1. Ge3 N8 Zr3 (space group R3): MACE-MPA-0 (machine-learned potential) shear modulus (Hill average) 45.86 GPa, Young's modulus (Hill average) 121.1 GPa, elastic constant C11 172.7 GPa, elastic constant C12 69.48 GPa, elastic constant C13 79.10 GPa, elastic constant C33 221.6 GPa
2. Sb2 Te3 (space group R-3m), (0001) biaxial strain, ε = -4.5%: DFT (LDA) volume 30 Å³/atom; vs observed: unstrained Sb2 Te3 (R-3m): volume 31.97 Å³/atom (302 K, diffraction)
3. CsNaCd8Bi6 (space group Pmmm): DFT-PBE lattice constant a 4.908 Å, lattice constant b 9.785 Å, lattice constant c 11.19 Å, density 7.136 g/cm³, mean distance to the nearest neighbour 3.140 Å
4. YGaSb2 (space group C2221), on the lattice of LaGaSb2: DFT-PBEsol calculated band gap 0.0 eV
5. HFeO2 (space group Pmn21), +0.8% biaxial strain in the (001) plane: SevenNet-l3i5 (machine-learned potential) energy relative to the unstrained cell 0.913 meV/atom, mean in-plane stress, positive in tension 2.120 GPa
6. Ba2 O9 Sn3 Sr1 (space group P4/mmm), (001) biaxial strain, ε = -1.5%: PET-MAD-S 1.6+D3(BJ) (machine-learned potential) volume 13 Å³/atom
7. Nb1 Si1 Ta1 (space group Ima2), in the unit cell of HfTaSi: optB88-vdW density of states within about 0.2 eV of the Fermi level 0.670 states/eV per atom
8. O4 Ru1 V1 (space group P2₁/c), ε_biax = +2% in the (001) plane, all other strains zero: PET-OMAD-S (machine-learned potential) energy relative to the unstrained cell 13.97 meV/atom, mean in-plane stress, positive in tension 11.90 GPa
9. Al2 As1 Sb1 (space group R3m): rSCAN (remark: doubtful: it includes the strain energy of another functional's geometry) formation energy -0.4 eV/atom
10. Al1 Bi1 O6 Sc2 (space group R32): MACE-MPA-0 (machine-learned potential) elastic constant C44 22.15 GPa, Poisson's ratio (Hill average) 0.376, longitudinal speed of sound in a polycrystal 5.757 km/s, transverse speed of sound in a polycrystal 2.565 km/s, elastic Debye temperature 369.6 K
11. Pd1 Te2 (space group P-3m1): RPBE (remark: without LO-TO splitting) highest zone-center phonon frequency 169 cm-1
12. Cd2 S1 Se1 (space group P-4m2), [100]–[001] shear strain: +3.6%: DFT-r2SCAN calculated band gap 1.2 eV
13. SrHfSb6 (space group Cm), at 1.5 GPa: RPBE volume 29 Å³/atom
14. Pt1 S2 Se2 W1 (space group C2/m), P = 1 GPa: rVV10 density of states within about 0.2 eV of the Fermi level 0.484 states/eV per atom
15. AgCuAl2 (space group P-6m2), -0.5% biaxial strain in the (0001) plane: PET-MAD-S 1.6 (machine-learned potential) volume 15 Å³/atom
16. Ag5 O6 Pb2 (space group P-31m): DFT-PBE volume 16 Å³/atom; vs observed: volume 15.03 Å³/atom (diffraction)
17. Ge4 Se1 Te3 (space group C2/m), P = 2 GPa: DFT-r2SCAN longest distance from Se to its first shell of neighbours 2.841 Å, change in volume -3.307 %
18. Mg1 O6 Sb2 (space group P4₂/mnm): MACE-MPA-0 (machine-learned potential) formation energy -1.9 eV/atom; vs observed: formation enthalpy -1743 kJ/mol (bystromite (tetragonal), powder, 298.15 K, high-temperature oxide melt solution calorimetry)
19. CsCl-type RbBr (space group Pm-3m), +1.5% [110] uniaxial strain: DFT-PBE calculated smallest direct gap 4.039 eV; vs observed: unstrained RbBr (Fm-3m): band gap 7.5 eV (at an uncertain temperature)
20. Al3 B2 Mn4 (space group P4/mmm): DFT-PBE formation energy -0.3 eV/atom
21. hexagonal antiperovskite SbBa₃N: DFT-r2SCAN volume 33 Å³/atom
22. Li1 Na1 O6 Ta2 (space group R3), ε_biax = -3% in the (10-10) plane, all other strains zero: AM05 hole mass (harmonic mean over directions) 2.422 m_e
23. Ge1 O6 Si2 (space group C2), -1.6% [001] uniaxial strain: DFT-PBE lattice constant a 8.851 Å, lattice constant b 5.016 Å, lattice constant c 5.486 Å, density 3.065 g/cm³, mean distance to the nearest neighbour 1.644 Å, mean transverse strain 0.359 %
24. Al1 Co2 Ni1 (space group Pmmm): DFT-PBE density of states within about 0.2 eV of the Fermi level 1.206 states/eV per atom, mean Fermi velocity 2.063 10⁵ m/s, spin polarisation near the Fermi level -66.93 %, largest spin moment on one atom 1.075 μB